DFT results

Task: estimate the PBEsol result for Al substituting for B (site 4 of 5) in In2B5N7 in Cm (1 in 15).
Answer: calculated largest gap near EF 0.616 eV and calculated HOMO-LUMO energy gap ΔEHL 0.616 eV

Task: estimate the PBEsol result for W substituting for V in scheelite-type ScVO4 in I41/a (1 in 8).
Answer: calculated largest gap near EF 2.368 eV and calculated HOMO-LUMO energy gap ΔEHL 0.000 eV
In the lab, undoped ScVO4 (I41/amd) shows an optical gap of 3.49 eV (77 K, lowest band of the luminescence excitation spectrum).

Q: What does HSE06 give for triclinic ordered In0.25Ga0.75P0.25As0.75 in No. 1?
A: The calculated largest gap near EF is 1.025 eV and the calculated HOMO-LUMO energy gap ΔEHL is 1.025 eV.

Task: estimate the r²SCAN result for a substitutional lithium impurity at the aluminum site (Li_Al) in 3C-aluminum nitride (1 in 27).
Answer: calculated largest gap near EF 3.158 eV and calculated HOMO-LUMO energy gap ΔEHL 0.000 eV
In the lab, undoped AlN (zinc blende, F-43m) shows a band gap of 5.34 eV (indirect).

Task: estimate the HSE06 result for Bi substituting for Hf in Ba3Hf2ZrO9 in P-3m1 (1 in 6).
Answer: calculated largest gap near EF 1.997 eV, calculated HOMO-LUMO energy gap ΔEHL 1.304 eV, cell spin magnetic moment 1 μB and largest on-site spin moment 0.193 μB

Task: estimate the HSE06 result for a substitutional boron impurity at the aluminum site (B_Al) (site 2 of 2) in orthorhombic ordered Ga0.625Al0.375Sb in No. 38 (1 in 6).
Answer: calculated largest gap near EF 0.866 eV and calculated HOMO-LUMO energy gap ΔEHL 0.866 eV

Q: What does r²SCAN+rVV10 give for a substitutional antimony impurity at the bismuth site (Sb_Bi) (site 1 of 2) in monoclinic BiS2 (bismuth disulfide) in No. 12 (1 in 12)?
A: The calculated largest gap near EF is 1.283 eV and the calculated HOMO-LUMO energy gap ΔEHL is 1.283 eV.
In experiments on undoped BiS2 (C2/m), the optical gap is 1.1 eV (at an unstated temperature, by UV-Vis-NIR spectroscopy).

Q: What does HSE06 give for Be substituting for Ga (site 1 of 5) in In3Ga5P2As6 in P1 (1 in 10)?
A: The calculated largest gap near EF is 0.912 eV and the calculated HOMO-LUMO energy gap ΔEHL is 0.000 eV.

Q: What does HSE06 give for neutral hydrogen at an interstitial site (H_i) in trigonal RbMgBiCl6 in No. 149 (27-atom cell)?
A: The calculated largest gap near EF is 2.473 eV, the calculated HOMO-LUMO energy gap ΔEHL is 1.898 eV, the cell spin magnetic moment is 1 μB and the largest on-site spin moment is 0.457 μB.

Task: estimate the r²SCAN result for a substitutional tellurium impurity at the selenium site (Te_Se) in orthorhombic ordered Mg0.5Cd0.5S0.5Se0.5 in No. 26 (1 in 8).
Answer: calculated largest gap near EF 2.259 eV and calculated HOMO-LUMO energy gap ΔEHL 2.259 eV

Q: What does AM05 give for a neutral tin-site vacancy (V_Sn) in tetragonal CdZnSnSe4 in No. 82 (35-atom cell)?
A: The calculated largest gap near EF is 0.546 eV and the calculated HOMO-LUMO energy gap ΔEHL is 0.126 eV.

Task: estimate the DD-RSH-CAM result for a neutral hydrogen-site vacancy (V_H) in trigonal Cs3H2F in No. 164 (24-atom cell).
Answer: calculated largest gap near EF 3.018 eV, calculated HOMO-LUMO energy gap ΔEHL 2.298 eV, cell spin magnetic moment 1 μB and largest on-site spin moment 0.022 μB